Simulation summary

r2SCAN meta-GGA gives Nb3In (space group P4/mmm, tetragonal) a volume per atom of 18.6 Å³/atom. When Nb3In (Pm-3n) is measured, the volume is 18.64 Å³/atom (diffraction).

HSE06 hybrid DFT predicts that CsAmTe2 (space group R-3m) has a calculated lowest direct bandgap of 0.99 eV.

r2SCAN+rVV10 shifted to the HSE06 gap gives CsNa2PuI6 (space group R3, rhombohedral) a photon energy at which the direct absorption coefficient reaches 1 μm⁻¹ of 3.39 eV, a calculated excess of the optical onset over the energy gap of 0.56 eV, a photon energy at which the direct absorption coefficient reaches 10 μm⁻¹ of 5.22 eV, a direct optical absorption coefficient α at λ = 589 nm of 0.00 per μm and a maximum theoretical PV efficiency for a 0.5-micrometer-thick absorber (direct absorption only) of 1.9 %.

r2SCAN meta-GGA predicts that Pd3Cu5 (space group Cmmm, orthorhombic) has an average imaginary part of the interband relative permittivity (800–2500 nm) of 20.

r2SCAN meta-GGA predicts that Li4Au3F12 (space group Im-3, cubic) has a D(EF) with spin-orbit interaction of 0.78 per eV per atom.

r2SCAN meta-GGA gives La12MgAl3 (space group P4/mmm) a volume per atom of 31.7 Å³/atom.

r2SCAN+U gives FeGe(BO3)2 (space group P-1, triclinic) a net magnetization of 0.00 Bohr magnetons per atom.

r2SCAN+rVV10 gives RbLiCu2Cl4 (space group I222, orthorhombic) an energy above the convex hull of 41 meV per atom, an E_coh of 3.39 eV atom⁻¹ and a density of 3.10 g/cm^3.

r2SCAN meta-GGA gives Sc2Rh5InB2 (space group P4/mbm, tetragonal) an Im ε_inter at ħω = 0.5 eV of 40, an Im ε_inter at ħω = 0.75 eV of 46, an Im ε_inter at ħω = 1 eV of 33, an Im ε_inter at ħω = 1.25 eV of 26, an Im ε_inter at ħω = 1.5 eV of 24 and an Im ε_inter at ħω = 2 eV of 20.

r2SCAN meta-GGA predicts that V3NiPt4 (space group Pmmm, orthorhombic) has a bulk modulus K of 217 GPa.

r2SCAN meta-GGA gives Ti4NbNi5Sn5 (space group R3m, rhombohedral) a C11 of 240 GPa, a C12 of 89.4 GPa, a C13 of 92.6 GPa, a C33 of 237 GPa, a C44 of 78.9 GPa and a C14 of 4.6 GPa.

r2SCAN meta-GGA predicts that LaRuSn3 (space group Pm-3n) has a DOS at EF of 0.54 per eV per atom.

r2SCAN+U predicts that Cr3O8 (space group Pnnm, orthorhombic) has an energy above the convex hull of 54 meV per atom and a density of 3.08 g/cm^3.

r2SCAN+rVV10 predicts that C4H6Cl2N2OV (space group P-1, triclinic) has a mean V Bader volume of 8.1 Å³, a mean C Bader volume of 9.8 Å³, a mean O Bader volume of 16.9 Å³, a mean N Bader volume of 18.4 Å³, a mean H Bader volume of 5.6 Å³ and a mean Cl Bader volume of 31.1 Å³.

r2SCAN meta-GGA gives Mg6CuAg (space group I4/mmm, tetragonal) an ε′(633 nm) of -29 and an imaginary dielectric function ε2(633 nm) of 19.

r2SCAN meta-GGA gives Sc4AsSe3 (space group I4/mmm, tetragonal) a Se 4p orbital occupancy per atom of 4.8 and a band center ε_4p − EF of occupied Se states of -5.20 eV.

r2SCAN meta-GGA predicts that δ-titanium mononitride has a Ti 3d partial density of states at the Fermi level per eV per Ti atom of 0.69 and a N 2p partial density of states at the Fermi level per eV per N atom of 0.10.

r2SCAN meta-GGA gives KAgH2 (space group I-42d) a volume per atom of 15.9 Å³/atom.

r2SCAN meta-GGA predicts that Sm3MnGaS7 (space group P63, hexagonal) has a Sm 5d orbital occupancy per atom of 1.8, a Mn 3d orbital occupancy per atom of 5.3, an occupied Mn 3d band centre relative to the VBM of -2.71 eV, a Ga 4s orbital occupancy per atom of 0.9, an occupied Ga 4s band centre relative to the VBM of -8.18 eV and a Ga 4p orbital occupancy per atom of 1.7.

r2SCAN meta-GGA predicts that cubic perovskite calcium titanium oxide has an electron DOS effective mass of 2.2 m_0, a Nc at 300 K of 8e+19 cm^-3, a ΔE to next CB of 0.00 eV, a hole effective mass mh* of 1.8 m_0, a density of states effective mass of holes of 5.0 m_0 and a VB effective density of states at 300 K of 2.8e+20 cm^-3.

r2SCAN meta-GGA gives LaPdPtGa2 (space group P4/nmm) an ε′(633 nm) of -7.0 and an imaginary dielectric function ε2(633 nm) of 13.

r2SCAN meta-GGA gives Mg4InGa2 (space group P1) an In 5s orbital occupancy per atom of 1.5, a band center ε_5s − EF of occupied In states of -5.46 eV, an In 5p orbital occupancy per atom of 3.0, a band center ε_5p − EF of occupied In states of -2.64 eV, a Ga 4s orbital occupancy per atom of 1.6 and a band center ε_4s − EF of occupied Ga states of -6.07 eV.

r2SCAN meta-GGA predicts that Ag3VF8 (space group C222) has an average electron effective mass of 4.80 m_0.

r2SCAN meta-GGA gives C10H21ClCuN3Si (space group P-1, triclinic) a r2SCAN band gap before spin-orbit correction of 3.79 eV.

r2SCAN meta-GGA gives MgTiCu4Al2 (space group P4/mmm, tetragonal) a Ti 3d partial density of states at the Fermi level per eV per Ti atom of 0.96, a Cu 3d partial density of states at the Fermi level per eV per Cu atom of 0.066 and an Al 3p partial density of states at the Fermi level per eV per Al atom of 0.21.

HSE06 hybrid DFT gives BaLa2Te3 (space group P-3m1, trigonal) a calculated band gap in the presence of spin-orbit coupling of 0.00 eV.

r2SCAN meta-GGA gives NiAu5Zn4 (space group P4/mmm, tetragonal) a Ni 3d orbital occupancy per atom of 9.0, a band center ε_3d − EF of occupied Ni states of -1.05 eV, an Au 5d orbital occupancy per atom of 9.8, a band center ε_5d − EF of occupied Au states of -5.08 eV, a Zn 3d orbital occupancy per atom of 10 and a band center ε_3d − EF of occupied Zn states of -7.92 eV.

HSE06 hybrid DFT gives ordered Mg0.125Cd0.875Te (space group F-43m, cubic) a calculated band gap in the presence of spin-orbit coupling of 1.46 eV.

r2SCAN+rVV10 predicts that C12H26N8O10Pt (space group P-1, triclinic) has a C11 of 43.0 GPa, a C12 of 15.4 GPa, a C13 of 13.8 GPa, a C22 of 25.9 GPa, a C23 of 9.5 GPa and a C33 of 20.5 GPa.

r2SCAN meta-GGA predicts that V4Mn3Ga (space group Pmmm, orthorhombic) has a net magnetization of 0.13 Bohr magnetons per atom.

r2SCAN meta-GGA gives Y2RuSnSi (space group C2/m, monoclinic) an Im ε_inter at ħω = 0.5 eV of 31, an Im ε_inter at ħω = 0.75 eV of 29, an Im ε_inter at ħω = 1 eV of 24, an Im ε_inter at ħω = 1.25 eV of 18, an Im ε_inter at ħω = 1.5 eV of 15 and an Im ε_inter at ħω = 2 eV of 15.

r2SCAN+rVV10 gives RbAtBr4 (space group C2/c, monoclinic) a VB1–VB2 splitting of 0.06 eV.